DFT results

At the B3LYP level, monoclinic SnGeO4 (space group P2/c) shows a theoretical maximum gap around the Fermi energy of 3.802 eV and a theoretical occupied-unoccupied gap of 3.802 eV.

According to PBE0, orthorhombic ScPb2TaO6 (space group Amm2) has a theoretical maximum gap around the Fermi energy of 4.562 eV and a theoretical occupied-unoccupied gap of 4.562 eV.

At the r2SCAN level, a Pb dopant on a Li site in ferroelectric LiTaO3 (1-in-8 replacement) shows a theoretical maximum gap around the Fermi energy of 2.758 eV and a theoretical occupied-unoccupied gap of 0.000 eV. As measured, undoped LiTaO3 (R3c) has a band gap of 4.71 eV (UV absorption edge).

According to SCAN, a neutral Si antisite on the Ge site in monoclinic SnGe2SiO8 (space group C2/m) (36-atom host supercell) has a theoretical maximum gap around the Fermi energy of 2.467 eV and a theoretical occupied-unoccupied gap of 2.467 eV.

According to HSE06@PBE, a Sb dopant on a Ge site in α-cristobalite GeO2 (space group P4_12_12) (1-in-8 replacement) has a theoretical maximum gap around the Fermi energy of 2.228 eV, a theoretical occupied-unoccupied gap of 1.445 eV, a total magnetization of the cell of 1 μ_B and a highest spin magnetic moment among all atomic sites of 0.181 μ_B. Experiment gives undoped GeO2 (rutile, P42/mnm) a band gap of 4.6 eV.

At the optB86b-vdW level, monoclinic Sc4In3N7 (space group C2/m) shows a theoretical maximum gap around the Fermi energy of 1.392 eV and a theoretical occupied-unoccupied gap of 1.392 eV.

According to PBE0@PBE, monoclinic GeSi2N4 (space group P2_1/m) has a theoretical maximum gap around the Fermi energy of 5.995 eV and a theoretical occupied-unoccupied gap of 5.995 eV.

At the HSE06@PBE level, rhombohedral SnSi4C5 (space group R3m) shows a theoretical maximum gap around the Fermi energy of 1.665 eV and a theoretical occupied-unoccupied gap of 1.665 eV.